First-principles data

MgCo$_6$Ge$_6$ in P6/mmm, No. 191, [11-20] axis strained uniaxially by +2.4%
functional: PET-OMAD-S (machine-learned potential)
volume: 12.8 Å³ per atom
expt.: unstrained MgCo6Ge6 (P6/mmm): volume 13.27 Å³/atom (diffraction)

LiNbO3-type LiTaO$_3$, -1.2% isotropic strain within the (0001) plane
functional: GGA-PBE
lowest optical phonon at the zone centre (negative if imaginary): 139.8 cm⁻¹
mean electronic relative permittivity: 5.079
long-wavelength refractive index (mean over directions): 2.254
birefringence (extraordinary less ordinary index): 0.039
expt.: unstrained LiTaO3 (R3c): electronic permittivity 4.527 (single crystal, along c, 300 K, polarized infrared reflectivity), refractive index 2.176 (single crystal, n0), size of the birefringence 0.006 (single crystal, at 589 nm)

ordered GaP$_{0.5}$As$_{0.5}$ in P3m1, No. 156
functional: r2SCAN+rVV10
hole mass (harmonic mean over directions): 0.187 m_e

GaAl4P5 in R3m, +3% biaxial strain in the (0001) plane
functional: PET-OMat-S (machine-learned potential)
volume: 21.8 Å³ per atom

Cs2AgTlCl6 in P4/mmm, #123
functional: SevenNet-0 (machine-learned potential)
volume: 32.1 Å³ per atom

ordered GaSe$_{0.5}$S$_{0.5}$, freestanding sheet
functional: RPBE
remark: doubtful
electron affinity: 3.92 eV

WO$_3$ in P4/nmm, No. 129, +1.6% isotropic strain within the (001) plane
functional: HSE06@PBE
calculated band gap: 2.18 eV
expt.: WO3 (P21/c): band gap 2.7 eV (n-type)

ordered Mg$_{0.5}$Zn$_{0.5}$S in R3m, No. 160
functional: DFT-LDA
volume: 20.1 Å³ per atom

BrCd2Sb in P3m1, no. 156, lattice parameters set to Cd2AsBr values
functional: GGA-PBEsol
density of states within about 0.2 eV of the Fermi level: 0.171 states/eV per atom

tetragonal SrC$_2$
functional: GGA-PBEsol
volume: 18.7 Å³ per atom
expt.: volume 19.09 Å³/atom (diffraction)

C16 Zr$_2$Ni
functional: LAK
density of states within about 0.2 eV of the Fermi level: 0.908 states/eV per atom

NaCl-type CdTe, -3% isotropic strain within the (001) plane
functional: PBE+D3(BJ)
density of states within about 0.2 eV of the Fermi level: 0.394 states/eV per atom
mean Fermi velocity: 6.149 10⁵ m/s
energy relative to the unstrained cell: 20.04 meV/atom
mean in-plane stress, positive in tension: -4.261 GPa

Hf$_3$NbN$_4$ in Pm-3m, No. 221
functional: GGA-PBE
volume: 11.4 Å³ per atom

ordered Ge$_{0.5}$Si$_{2.5}$N$_4$ in Pm, No. 6, +0.75% isotropic strain within the (001) plane
functional: MACE-MPA-0+D3(BJ) (machine-learned potential)
volume: 10.8 Å³ per atom

ordered Zr$_{0.125}$Hf$_{0.875}$Si in Pmmm, No. 47
functional: GGA-PBEsol
volume: 17.1 Å³ per atom

ordered Ta$_{0.5}$Nb$_{0.5}$B in Amm2, No. 38, strained +0.75% in shear between [001] and [100]
functional: PET-OMAD-S (machine-learned potential)
energy relative to the unstrained cell: 0.345 meV/atom
shear stress: 1.296 GPa

InGaAl2N4 in Pm, (001) in-plane biaxial strain of +2%, no out-of-plane cell relaxation
functional: GGA-PBE
mean electron mass: 0.19 electron masses

Li2Sr6SbAsO12 in R-3, +1.6% biaxial strain in the (11-20) plane
functional: r²SCAN
energy relative to the unstrained cell: 4.160 meV/atom
mean in-plane stress, positive in tension: 2.963 GPa

RuCoNiAl in F-43m, No. 216
functional: GGA-PBEsol
volume: 11.8 Å³ per atom

MnO2 in P42nm, +2% biaxial strain in the (001) plane
functional: GGA-PBE
lattice constant a: 4.527 Å
lattice constant c: 2.829 Å
density: 4.979 g/cm³
mean distance to the nearest neighbour: 1.874 Å
shortest distance from Mn to its first shell of neighbours: 1.874 Å
longest distance from Mn to its first shell of neighbours: 1.954 Å
expt.: unstrained MnO2 (phase not stated): density 5.03 g/cm³ (synthetic)

Ca$_2$TiRuO$_6$ in I4/m, No. 87, with the lattice vectors of Sr$_2$TiRuO$_6$
functional: GGA-PBE
mean distance to the nearest neighbour: 2.094 Å
mean distance from the Ca site to its 12 nearest neighbours: 2.802 Å

Bi2Se3, sheet
functional: GGA-PBEsol
mean distance to the nearest neighbour: 2.773 Å
height between the outermost atoms: 6.192 Å
lattice constant a: 4.104 Å
lattice constant b: 10.08 Å
mean distance from the Bi site to its first shell of neighbours: 2.884 Å

SnSiGe$_2$O$_8$ in C2/c, No. 15
functional: MACE-MPA-0 (machine-learned potential)
energy of formation: -1.98 eV per atom

CdHgSSe in R3m, No. 160
functional: PET-MAD-S 1.6 (machine-learned potential)
lowest optical phonon at the zone centre (negative if imaginary): 25.42 cm⁻¹